Calculated properties

Compound & Symmetry & System & Theory & Remark & Result & lab value \\
\hline
ReB3 & R-3m & -1.5% biaxial strain in the (0001) plane & SCAN & - & electronic density of states near the Fermi level (within about 0.2 eV) 0.269 states/eV per atom & - \\
Rh2Al3 & I4/mmm & - & LAK & - & V/N 14.0 Å³/atom & - \\
NbW4Mo5 & P4/mmm & - & MACE-MPA-0 (machine-learned potential) & - & V/N 16.1 Å³/atom & - \\
TaGe2 & I4/mmm & - & optB86b-vdW & - & V/N 16.4 Å³/atom & TaGe2 (P6222): volume = 15.79 Å³/atom (diffraction) \\
Sn3As2Se3Te3 & C2/m & on the lattice of Sn3Sb2Se3Te3 & r²SCAN & - & computed band gap 0.00 eV & - \\
stannite Cu2CdSiTe4 & - & -1.5% biaxial strain in the (100) plane & GGA-PBEsol & - & E_strained − E_unstrained 2.666 meV per atom; avg. in-plane stress (+ = tension) -1.017 GPa & - \\
SnSi2 & Pmna & +2% uniaxial strain along [010] & r²SCAN & - & electronic density of states near the Fermi level (within about 0.4 eV) 0.122 states/eV per atom; E_strained − E_unstrained 2.852 meV per atom; uniaxial stress σ (positive in tension) 1.953 GPa & - \\
MgZrCoIn & F-43m & - & DFT-LDA & - & E_f -0.19 eV per atom & - \\
Sc5SeTe4 & R-3m & - & HSE & - & computed band gap 0.00 eV & - \\
Hf2S2SeTe & Cm & - & r²SCAN & doubtful: it includes the strain energy of another functional's geometry & E_f -1.55 eV per atom & - \\
Sn4N2TeSe & P-6m2 & - & HSE12 & - & V/N 20.3 Å³/atom & - \\
D019 Fe3Ga & P63/mmc & -2% biaxial strain in the (0001) plane & GGA-PBEsol & - & strain along the (0001) plane normal 1.094 % & - \\